According to HSE06+D3, monoclinic Br5ILi2Te (Cm) (+2% uniaxial strain along [100], other dimensions held) (remark: without LO-TO splitting) has a highest optical phonon frequency at Γ of 259 cm^-1. At the HSE06 level, Mg2Si (Fm-3m) (+3% biaxial strain in the (110) plane) shows a V/N of 22.2 Å³/atom. When unstrained Mg2Si (Fm-3m) is measured, the volume is 21.22 Å³/atom (diffraction). At the PET-OMat-S (machine-learned potential) level, monoclinic AgS4Sn2Y (P2/m) shows an enthalpy of formation of -0.82 eV per atom. According to PET-OMAD-S (machine-learned potential), monoclinic Br4Cl2HfNa2 (C2/m) has a V/N of 29.7 Å³/atom. At the r2SCAN level, trigonal As3B4In2Sb3 (P3m1) shows a volumetric mass density of 5.812 g cm⁻³, a mean nearest-neighbor separation of 2.274 Å, an a of 3.837 Å, a c-axis lattice parameter of 19.34 Å and a mean distance d_avg of the 4 nearest atoms from the In site of 2.567 Å. According to PBEsol, tetragonal Al3MoTi4 (I4/mmm) has a compression modulus of 137 GPa. At the optB86b-vdW level, orthorhombic BiCa2Sb2 (Immm) shows a V/N of 30.0 Å³/atom. According to PBEsol, tetragonal PSSc2 (P4/mmm) (remark: doubtful) has a formation energy referenced to the Fm-3m phases of ScS and ScP of -49.63 meV per atom.